According to rVV10, 3R-molybdenum disulfide has an atomic volume of 18.5 Å³/atom. Experiment gives it a volume of 17.73 Å³/atom (diffraction). According to WC, CrFeIr₆ (No. 123) ((1,1) superlattice) has a density of states within about 0.4 eV of the Fermi energy of 0.952 states/eV per atom, a spin polarization near E_F of 6.94 % and a largest on-site spin moment of 2.581 μB.